Computed values

tetragonal BaRhGa3 (space group I4mm) by GGA-PBEsol → lowest optical phonon at the zone centre (negative if imaginary) 73.96 cm⁻¹, resistivity from phonons at 300 K (in the basal plane) 27.88 μΩ cm, resistivity from phonons at 300 K (along c) 54.78 μΩ cm, electron-phonon coupling constant λ 0.693, electrons' mean free path at 300 K 4.351 nm
tetragonal CaCuSi3 (space group I4mm) by r²SCAN → density of states within about 0.2 eV of the Fermi level 0.183 states/eV per atom, Drude plasma energy (mean over directions) 5.773 eV, Drude plasma energy (in the basal plane) 6.809 eV, Drude plasma energy (along c) 2.695 eV, resistivity times mean free path, ρλ (mean over directions) 17.41 10⁻¹⁶ Ω m², resistivity times mean free path, ρλ (in the basal plane) 13.03 10⁻¹⁶ Ω m²
orthorhombic Mg3RhGa2 (space group Immm) by r²SCAN → lowest optical phonon at the zone centre (negative if imaginary) 81.06 cm⁻¹
CdSe (space group R3m) by GGA-PBEsol → volume 28.1 Å³/atom; vs observed: CdSe (P63mc): volume = 28.05 Å³/atom (diffraction)
tetragonal Na2TlPSe4 (space group I-42m), at 2 GPa by DFT-LDA → volume 24.1 Å³/atom
orthorhombic B5N2P2As (space group Imm2) by r²SCAN (remark: doubtful) → mean electronic relative permittivity 7.889, long-wavelength refractive index (mean over directions) 2.809
TaPO5 (space group P4/nmm) by r2SCAN+D3(BJ) → static permittivity 11.7
Al6MoWCo4 (space group I4/mmm) by GGA-PBEsol (remark: without LO-TO splitting) → top optical phonon 397 cm-1